| formula | space group | system | experiment | functional | remark | result |
|---|---|---|---|---|---|---|
| rhombohedral In3Ga2P2As3 | R3m, No. 160 | - | - | DFT-PBEsol | - | elastic constant C33 126.7 GPa; elastic constant C44 29.55 GPa; Poisson's ratio (Hill average) 0.285; Vickers hardness (empirical estimate) 4.825 GPa |
| InGaAlP3 | P3m1 | neutral In-on-Al antisite, 24-atom cell, from the pure elements | - | PET-OMat-S (machine-learned potential) | - | defect formation energy 0.80 eV |
| tetragonal Al5P2As3 | I-4m2, No. 119 | (100) facet, 5.9 Å film | - | DFT (r2SCAN) | - | surface energy 0.99 J/m² |
| trigonal WMo2 | P-3m1, No. 164 | (10-10) facet, 15.4 Å film | - | DFT (LDA) | doubtful: it includes the strain energy of another functional's geometry | surface energy 3.60 J/m² |
| cubic CuIr3 | Pm-3m, No. 221 | - | - | DFT-PBEsol | - | bulk modulus 322 GPa |
| Sc4AlN5 | C2/m | - | - | hybrid DFT (HSE06) | - | calculated band gap 1.27 eV |
| rhombohedral FeCoSi4 | R-3m, No. 166 | - | - | DFT-PBE | - | density of states within about 0.2 eV of the Fermi level 0.598 states/eV per atom |
| Li4Cl3Br | R-3m | neutral Li vacancy (next to 6 Cl), 32-atom cell | - | DFT-PBE | doubtful: the moment doesn't fit the electron count, so bands are partly filled on this k-mesh | net spin moment of the cell 0.562 μB; largest spin moment on one atom 0.096 μB |
| rock-salt TiN | Fm-3m | F substituting for N, 1 in 16 | - | SevenNet-0 (machine-learned potential) | - | substitution energy -0.17 eV |
| Cu2TeSe | P-6m2 | (11-20) surface, 10.1 Å film | - | DFT-PBE | - | surface energy 0.21 J/m² |
| orthorhombic Sc3AlN4 | Pmmm, No. 47 | - | - | DFT (r2SCAN) | - | density 4.207 g/cm³; mean distance to the nearest neighbour 2.174 Å; lattice constant a 3.108 Å; lattice constant b 4.444 Å; lattice constant c 12.45 Å; mean distance from Al to its 6 nearest neighbours 2.167 Å |
| monoclinic InAlO3 | Cm, No. 8 | - | - | SevenNet-l3i5 (machine-learned potential) | - | bulk modulus 158 GPa |
| rhombohedral GeS | R3m, No. 160 | (11-20) facet, 3.8 Å film | GeS (Pnma): electron affinity = 4.11 eV (photoemission ionisation energy minus band gap) | DFT-PBE | - | electron affinity 3.83 eV |
| rhombohedral BiSbSe2Te | R3m, No. 160 | 2D sheet, 1 layer | - | DFT-PBEsol | - | ionization potential 5.61 eV |
| orthorhombic Ta2Mo | Fmmm, No. 69 | - | - | PET-MAD-S 1.6 (machine-learned potential) | - | lowest optical phonon at the zone centre (negative if imaginary) 79.96 cm⁻¹ |
| monoclinic Nb2Mo3 | C2/m, No. 12 | (100) facet, 6.5 Å film | - | DFT (LDA) | - | density of states within about 0.2 eV of the Fermi level 1.205 states/eV per atom |
| willemite-II Si3N4 | - | V_Si⁰, 28-atom cell | - | DFT-PBEsol | - | net spin moment of the cell 4 μB; largest spin moment on one atom 0.413 μB |
| Cs2PtClF5 | I4mm | - | - | DFT (LDA) | doubtful: the cell and its end members may not have kept one structure | energy of mixing from Cs2PtF6 and Cs2PtCl6 in the Fm-3m structure 17.89 meV/atom |
| Hf2Zr2S4Te3Se | - | 2D sheet | - | AM05 | doubtful: it includes the strain energy of another functional's geometry | energy of formation -1.28 eV per atom |
| hexagonal RuBr3 | P6_3/mcm, No. 193 | Ru_i⁰, under +1.2% of biaxial strain in the (0001) plane, 24-atom cell | - | rev-vdW-DF2 | doubtful | density of states within about 0.4 eV of the Fermi level 0.409 states/eV per atom |
| orthorhombic YScInN3 | Imm2, No. 44 | - | - | DFT (LDA) | doubtful: it includes the strain energy of another functional's geometry | energy of formation -1.66 eV per atom |
| orthorhombic FeB4 | Pnnm, No. 58 | (010) facet, 10.5 Å film | - | DFT-PBEsol | - | surface energy 3.82 J/m² |
| 1T-PtSSe | - | 2D sheet, 2 layers | - | DFT (LDA) | - | calculated band gap 0.35 eV |
| hexagonal BiPd | P6_3/mmc, No. 194 | V_Bi⁰, 32-atom cell | - | DFT-PBE | - | density of states within about 0.4 eV of the Fermi level 0.511 states/eV per atom |